We ran PBE+D3(BJ) on Sn2S3Se [Cm, #8] and found that its minimum distance from Sn to its nearest neighbors is 2.579 Å and its d_max from Sn to its first coordination shell is 2.706 Å.

When Na3Cl2Br [Immm, #71] is calculated with PBE+D3(BJ) (remark: doubtful: it includes the strain energy of another functional's geometry), the E_f is -1.9 eV/atom.

We ran PET-OMat-S (machine-learned potential) on wurtzite MgTe and found that its atomic volume is 35 Å³/atom. As measured, it has a volume of 33.00 Å³/atom (diffraction).

We ran PW91 on a 2D sheet of aluminum chloride AlCl3 and found that its calculated direct band gap is 5.512 eV.

We ran PET-OMAD-S+D3(BJ) (machine-learned potential) on In2TeSe [R3m, #160] and found that its lowest ω_opt(Γ) (< 0 if imaginary) is 29.02 cm⁻¹.

When SnPbSeTe [P4/mmm, #123] (+2% uniaxial strain along [110]) is calculated with GGA-PBE, the calculated bandgap is 0.0 eV.

When the cesium mercury arsenide CsHg4As3 [P4/mmm, #123] is calculated with revPBE, the atomic volume is 28 Å³/atom.

When the tungsten molybdenum oxide W3MoO12 [P4/mmm, #123] is calculated with PET-MAD-S 1.6 (machine-learned potential) (remark: without LO-TO splitting), the ω_max(Γ) is 964 cm⁻¹.

We ran r²SCAN on the barium vanadium gallium oxide Ba2VGa3O8 [P21, #4] and found that its maximum site-projected spin moment is 1.800 Bohr magnetons.

When the cobalt nickel silicide CoNiSi4 [R-3m, #166] is calculated with GGA-PBE, the E_f is -0.4 eV/atom.

When the cobalt zirconium tin germanide Co6ZrSnGe5 [P-6m2, #187] is calculated with PET-OMat-S (machine-learned potential), the E_f is -0.3 eV/atom.

When RbC8 [Fddd] (at 16 GPa) is calculated with r²SCAN, the cell parameter a is 4.868 Å, the b lattice parameter is 8.433 Å, the unit-cell edge length c is 19.49 Å, the calculated density is 3.014 g/cc, the mean NN distance is 1.559 Å and the minimum distance from Rb to its nearest neighbors is 2.814 Å. In experiments on RbC8 (Fddd), a = 4.95, c = 22.78 Å (on the paper's own axes).

When LiNbCl6 [R-3] is calculated with GGA-PBE, the electron effective mass m* is 1.74 m₀.

When the barium aluminum hafnium oxide BaAl2HfO6 [R32, #155] is calculated with r²SCAN, the electron effective mass m* is 0.60 m₀.

We ran WC on alpha-cristobalite SiO2 (remark: doubtful: it includes the strain energy of another functional's geometry) and found that its structural energy difference relative to the Cc form is -0.70 meV atom⁻¹.

We ran MACE-MPA-0 (machine-learned potential) on TiNbO4 [Pca21] (-2.4% biaxial strain in the (100) plane) and found that its strain energy is 8.819 meV atom⁻¹ and its mean biaxial stress (tension positive) is -4.977 GPa.

We ran GGA-PBE on intermetallic CoRh2CuAl8 [Cmmm, #65] and found that its atomic volume is 16 Å³/atom.

When LaAgCrO4 [P4/nmm] is calculated with PBE+U, the atomic volume is 14 Å³/atom.

When TiBi2S6 [Fdd2] (+1.5% biaxial strain in the (001) plane) is calculated with GGA-PBE, the cell parameter a is 7.482 Å, the b lattice parameter is 17.24 Å, the calculated density is 3.312 g/cc, the mean NN distance is 2.252 Å, the minimum distance from Bi to its nearest neighbors is 2.510 Å and the d_max from Bi to its first coordination shell is 2.715 Å.

We ran r2SCAN+D3(BJ) on the tantalum tungsten carbide Ta2WC3 [Cmcm, #63] and found that its calculated bandgap is 0.0 eV.

When the iridium boride Ir5B4 [P63/mmc, #194] (+3% biaxial strain in the (0001) plane) is calculated with PET-OMAD-S (machine-learned potential), the strain energy is 17.32 meV atom⁻¹ and the mean biaxial stress (tension positive) is 8.847 GPa.

We ran GGA-PBEsol on B3Ta3N8 [P-6] and found that its reciprocal of the direction-averaged inverse hole effective mass is 1.222 m₀.

We ran CHGNet 0.3.0+D3(BJ) (machine-learned potential) on the bismuth selenide Bi2Se3 [Pnma, #62] (+2% biaxial strain in the (100) plane) and found that its atomic volume is 27 Å³/atom. Experimentally, unstrained Bi2Se3 (Pnma) has a volume of 28.11 Å³/atom (diffraction).

When the thallium manganese cobalt iodide Tl2MnCoI6 [P-3m1, #164] is calculated with PET-OMat-S (machine-learned potential), the atomic volume is 38 Å³/atom.

When InAlNSb [P3m1] is calculated with r²SCAN, the atomic volume is 22 Å³/atom.

We ran LDA on Cd2AsI [R3m, #160] and found that its E_f is -0.3 eV/atom.

We ran GGA-PBEsol on the barium gallium zirconium oxide BaGa2ZrO6 [P4/mmm, #123] (on the lattice of BaAl2ZrO6) and found that its electron effective mass m* is 0.56 m₀.

We ran GGA-PBE on intermetallic Sc2GaAl [Cmmm, #65] and found that its E_f is -0.5 eV/atom.

We ran r²SCAN on hexagonal CdS (+4.5% shear strain between [11-20] and [0001]) (remark: without LO-TO splitting) and found that its ω_max(Γ) is 295 cm⁻¹. Measurements on CdS (F-43m) find a highest zone-centre phonon of 246 cm⁻¹ (film, 4.1 nm, 100 K, in situ resonant Raman).

We ran GGA-PBEsol on intermetallic Mn2FePtNi4 [Pmm2, #25] (+3% biaxial strain in the (010) plane) and found that its electronic density of states near the Fermi level (within about 0.2 eV) is 1.210 states/eV per atom, its spin polarisation in the vicinity of the Fermi level is 20.88 %, its maximum site-projected spin moment is 3.198 Bohr magnetons, its strain energy is 13.89 meV atom⁻¹ and its mean biaxial stress (tension positive) is 5.911 GPa.

When quartz-type GeO2 (+1.5% biaxial strain in the (11-20) plane) is calculated with GGA-PBE, the cell parameter a is 5.132 Å, the unit-cell edge length c is 5.853 Å, the calculated density is 3.957 g/cc, the mean NN distance is 1.768 Å, the minimum distance from Ge to its nearest neighbors is 1.767 Å and the d_max from Ge to its first coordination shell is 1.773 Å. Measurements on unstrained GeO2 (hexagonal quartz-like, P3121) find a density of 4.28 g/cm³. Measurements on unstrained GeO2 (α-quartz type, P3121) find a = 4.987, c = 5.652 Å (299 K).

We ran GGA-PBEsol on the platinum cobalt nickel silicide PtCoNi2Si4 [Pm, #6] (-1.6% uniaxial strain along [010]) and found that its electronic density of states near the Fermi level (within about 0.2 eV) is 0.268 states/eV per atom, its strain energy is 1.009 meV atom⁻¹ and its uniaxial stress (tension positive) is -1.213 GPa.